How well do first-principles methods describe beta-NaCaAlF6?

Volume
- calculated, r2SCAN: 12.88 Å³/atom
- calculated, r2SCAN0: 12.7 Å³/atom
- calculated, PBE0: 13.11 Å³/atom
- lab: 12.95 Å³/atom (diffraction)